Within r²SCAN, orthorhombic ZrAg2SrS4 in No. 35 (remark: without LO-TO splitting) is found to have a maximum zone-center phonon frequency (no LO-TO splitting) of 347 1/cm.
Within PET-OMat-S (machine-learned potential), orthorhombic Sn2Au2CuMn3 in No. 38 (uniaxially strained by +1% along [100]) is found to have a ΔE vs. the undeformed cell of 0.445 meV atom⁻¹ and an axial stress under uniaxial loading (tensile positive) of 0.848 GPa.
orthorhombic AlB3N2As2 in No. 44 was studied in LDA, where its formation enthalpy equals -0.13 eV per atom.
Within LDA, tetragonal Zr2PbBaO6 in No. 123 (uniaxially strained by -3% along [110]) is found to have an axial stress under uniaxial loading (tensile positive) of -6.924 GPa.
cubic Pt7Ag in No. 225 was studied in GFN1-xTB (tight binding), where its elastic constant C11 equals 193.7 GPa, its elastic constant C12 equals 182.8 GPa and its elastic constant C44 equals -4.01 GPa.
monoclinic CrAgO2 in No. 12 (biaxial ε_∥ = +0.75%, (010) plane) was studied in GGA-PBEsol, where its volume per atom equals 11.6 Å3/atom. When unstrained CrAgO2 (R-3m) is measured, the volume is 11.90 Å³/atom (diffraction).
Within PBE+rVV10L, monoclinic WSnTiSe6 in No. 8 (remark: doubtful: it includes the strain energy of another functional's geometry) is found to have a formation enthalpy of -0.56 eV per atom.
trigonal Ga3PAs2 in No. 156 (uniaxially strained by -2% along [1-100]) was studied in MACE-MPA-0 (machine-learned potential), where its ΔE vs. the undeformed cell equals 2.792 meV atom⁻¹ and its axial stress under uniaxial loading (tensile positive) equals -1.951 GPa.
Within GGA-PBE, MgSnSb2 in R3m (remark: doubtful) is found to have a density of states N(E) averaged over approximately E_F ± 0.2 eV of 0.169 states/eV per atom.
Within LDA, Hf2NbMoN4 in P-6m2 is found to have a density of states N(E) averaged over approximately E_F ± 0.2 eV of 0.428 states/eV per atom.
A 2D sheet of AuBr was studied in GGA-PBEsol, where its EA equals 5.57 eV.
Within PET-OMat-S (machine-learned potential), LiCdBi in F-43m is found to have a formation enthalpy of -0.25 eV per atom.